First-principles data

At the EAM (force field) level, Fe8Co3Pt2Ni3 in Amm2 shows a bulk modulus of 152 GPa.
According to r²SCAN+D3(BJ), BiAs7S12 in Pm (remark: doubtful: the reference from which the result counts may be unsound) has an energy of formation of -0.22 eV per atom.
At the MACE-MPA-0 (machine-learned potential) level, tetragonal HfPd8 in I4/mmm shows a lowest optical phonon at the zone centre (negative if imaginary) of 98.51 cm⁻¹.
According to MACE-MPA-0+D3(BJ) (machine-learned potential), cubic GeIrMnTi in F-43m has a bulk modulus of 212 GPa.
At the PET-OMat-S (machine-learned potential) level, cubic BiMg6NSb in F-43m ((001)-plane biaxial strain: +1%) shows a volume of 20.5 Å³ per atom.
At the PBEsol level, cubic Fe3Ge in Fm-3m (+1.5% strain along the [111] axis, no transverse cell relaxation) shows an orbital moment of the most magnetic element of 0.032 μB, an energy relative to the unstrained cell of 3.143 meV/atom and a uniaxial stress, positive in tension of 5.763 GPa.
According to PBEsol, orthorhombic Ni5Sn in Cmmm ((001)-plane biaxial strain: +1%) has a volume of 11.8 Å³ per atom.
According to r²SCAN+D3(BJ), orthorhombic C10H6N4O4 in Fmmm (at a pressure of 1.5 GPa) has a computed band gap of 2.01 eV.
According to BEEF-vdW, monoclinic HfPt2Se5Te in Cm (remark: doubtful) has a mean electron mass of 0.58 electron masses.
At the vdW-DF level, monoclinic C7H5IO2 in P21 shows a computed band gap of 2.20 eV.
According to r²SCAN, monoclinic CGa2Mn2Y2 in C2/m has a volume of 17.9 Å³ per atom.
According to PET-MAD-S 1.6 (machine-learned potential), hexagonal AlPt2Y in P63/mmc has an energy of formation of -1.28 eV per atom.
According to HSE06, rhombohedral In2Se6Zn3 in R3 (uniaxial strain ∥ [11-20]: +2.25%) has a computed smallest direct gap of 1.873 eV, a hole mass (harmonic mean over directions) of 0.407 m_e, an energy relative to the unstrained cell of 2.193 meV/atom and a uniaxial stress, positive in tension of 1.257 GPa.
At the MACE-MPA-0 (machine-learned potential) level, YO2 in I41/amd shows an energy relative to the C2/m structure of 399.2 meV/atom.
At the HSE06 level, rhombohedral Li2NaRh3Se6 in R-3 (at the lattice parameters of NaLi2Rh3S6) shows a computed band gap of 1.47 eV.
According to HSE12s, In in I4/mmm has a computed band gap of 0.00 eV. When it is measured, the band gap is 0 eV (a metal, no gap).
At the HSE06 level, CsBe4As3 in P4/mmm (+3% uniaxial strain along [001], other dimensions held) shows a mean distance to the nearest neighbour of 2.466 Å, a shortest distance from Be to its first shell of neighbours of 2.258 Å and a longest distance from Be to its first shell of neighbours of 2.958 Å.
At the rev-vdW-DF2 level, PbSrPBr in R3m shows a hole mass (harmonic mean over directions) of 0.733 m_e.
At the HSE06 level, Ta3Ru3Ga2 in R3m shows a volume of 15.2 Å³ per atom.
At the EAM (force field) level, Fe2Pd3Pt2Ni in Amm2 (-3% uniaxial strain along [010]) shows an energy relative to the unstrained cell of 6.543 meV/atom and a uniaxial stress, positive in tension of -5.380 GPa.
At the HSE06 level, rhombohedral Ir3MnO8 in R-3m (uniaxial strain ∥ [11-20]: +2%) (remark: doubtful: the run may have ended in a false, metastable or unconverged electronic or spin state) shows a computed band gap of 0.00 eV.
According to PBEsol+DMFT, orthorhombic FePd2Se2 in Ibam (uniaxial strain ∥ [010]: -2.4%) has a largest lasting moment of a d shell in the paramagnet of 0.550 μB, a largest instantaneous moment of a d shell of 1.873 μB and a mass enhancement of the quasiparticles of 1.573.
According to SevenNet-0 (machine-learned potential), orthorhombic BaHLi2P in Cmcm (remark: without LO-TO splitting) has a top optical phonon of 645 cm⁻¹.
According to PBEsol, hexagonal AuNi3Sn2 in P63/mmc ((0001)-plane biaxial strain: -0.75%) has a density of states within about 0.4 eV of the Fermi level of 0.513 states/eV per atom, an energy relative to the unstrained cell of 1.817 meV/atom and a mean in-plane stress, positive in tension of -2.328 GPa.
According to r²SCAN, trigonal Ir2Ni in P-3m1 has a computed band gap of 0.00 eV.
At the SG4 level, monoclinic Al2Hg2SeTe3 in C2 (remark: doubtful: it relaxed to a cell whose proportions differ from the given one's by over 8%) shows a density of states within about 0.2 eV of the Fermi level of 0.245 states/eV per atom.
At the PBEsol level, monoclinic MnO4Ti in P21/c ((001)-plane biaxial strain: +1%) shows a mean electron mass of 0.60 electron masses.
At the HSE12s level, cubic Fe13Ge3 in Pm-3m (uniaxial strain ∥ [111]: +3%) shows a density of states within about 0.4 eV of the Fermi level of 0.241 states/eV per atom, a spin polarisation near the Fermi level of -17.01 % and a largest spin moment on one atom of 3.267 μB.
According to PBEsol, monoclinic AlAs2Ga4N3 in Cm has an energy of formation of -0.38 eV per atom.
According to PET-MAD-S 1.6 (machine-learned potential), rhombohedral Rh4TiZnZr2 in R-3m has an energy of formation of -0.84 eV per atom.
At the B1WC level, rhombohedral Cd3S4Zn in R-3m shows a computed smallest direct gap of 1.056 eV and a median energy of the optical transitions of 5.530 eV.
According to r²SCAN, rhombohedral Fe3Ni5 in R-3m ((0001)-plane biaxial strain: +1.6%) has a net moment of 1.52 μB per atom.